DFT results

* La₆As₃P in Cm, monoclinic: r2SCAN atomic volume 33.7 Å^3/atom
* SiGe in P6₃mc, hexagonal, +1% biaxial (10-10) strain at constant perpendicular cell length: LDA frequency of the lowest Γ-point optical mode (negative values denote imaginary frequencies) 65.38 cm^-1
* Ca₂FeO₃ in Immm, orthorhombic: rev-vdW-DF2+U (remark: not the ground state) magnetization M 0.00 μB/atom
* Sr₂ZnTe₂F₂ in P-4m2, tetragonal, +3.6% equibiaxial strain in (100): r2SCAN+D3(BJ) ε∞ (isotropic average) 5.132, static refractive index n(0) averaged over directions 2.265
* NiPtAs₄ in P2₁/c, monoclinic: PBEsol atomic volume 16.7 Å^3/atom
* MgAgCu in P4/nmm, tetragonal: PBEsol (remark: doubtful: it relaxed to a cell whose proportions differ from the given one's by over 8%; without LO-TO splitting) ω_max(Γ) 271 cm^-1
* Sr₄OSe₃ in Pmmm, orthorhombic: r2SCAN+D3(BJ) enthalpy of formation -2.40 eV per atom
* Ag₄ICl₃ in Pm-3m, cubic: vdW-DF3-opt2 direction-averaged hole mass mh (harmonic mean) 0.452 m_0, GH 10.22 GPa, VRH-averaged elastic modulus E 28.64 GPa, maximum zone-centre vibrational frequency of the computational cell 158.6 cm^-1, mixing enthalpy with respect to Fm-3m AgCl and Fm-3m AgI 17.65 meV per atom, Poisson's ratio (Voigt–Reuss–Hill average) 0.402
* GaAlAs2 in P2/m, on the lattice of GaAlP2: M06-2X theoretical minimum direct band gap 2.747 eV
* Ga4TeSeS2 in Cm, -1% biaxial strain in the (100) plane: r2SCAN+D3(BJ) unit-cell edge length a 16.53 Å, b lattice parameter 3.730 Å, lattice constant c 6.413 Å, ρ 4.641 g/cm³, average nearest-neighbor distance 2.384 Å, min. Te–1NN distance 2.596 Å
* Cs₃Bi₃Te₂SSe₃ in Cm, monoclinic: HSE06 theoretical energy band gap 1.60 eV
* calcium ferrite-type strontium indate, -3% equibiaxial strain in (010): PBEsol avg. in-plane stress (+ = tension) -7.798 GPa
* ZrPt₂S₂Te₄ in P3m1, trigonal: rVV10 frequency of the lowest Γ-point optical mode (negative values denote imaginary frequencies) 24.07 cm^-1
* GaAl2N3 in P-3m1, +1% uniaxial strain along [11-20]: HSE06 theoretical energy band gap 4.13 eV; vs experimental value: GaAl2N3 (alloy, P63mc): band gap = 4.87 eV (film, optical transmittance and reflectance)
* GaSnSb in P-3m1: r2SCAN frequency of the lowest Γ-point optical mode (negative values denote imaginary frequencies) 32.35 cm^-1
* Cr₃Si (trichromium silicide) in Fm-3m, cubic: r2SCAN (remark: doubtful; without LO-TO splitting) ω_max(Γ) 359 cm^-1